DFT results

Task: estimate the DFT (PBEsol) result for Ba2BiTaO6 (space group R-3).
Answer: heat of formation -2.61 eV per atom

Q: What does DFT (PBEsol) give for In2AlP2Sb (space group Imm2) (+1.5% biaxial strain in the (100) plane, other dimensions held)?
A: The elastic strain energy is 5.325 meV per atom and the average in-plane stress (σ$_{xx}$ + σ$_{yy}$)/2 (tensile > 0) is 2.085 GPa.

Task: estimate the optB88-vdW result for In$_4$AlP$_5$ (space group R3m).
Answer: computed minimum direct band gap 0.702 eV
In the lab, Al0.2In0.8P (P63mc) shows a band gap of 1.8 eV (nanostructure, 300 K, broad cathodoluminescence peak assigned to the shell).

Task: estimate the DFT (PBE) result for InN ((0001) in-plane biaxial strain of -2.25%) (remark: without LO-TO splitting).
Answer: maximum zone-center phonon frequency (no LO-TO splitting) 566 cm⁻¹
In experiments on InN (F-43m), the highest zone-centre phonon is 457 cm⁻¹ (film, Raman scattering).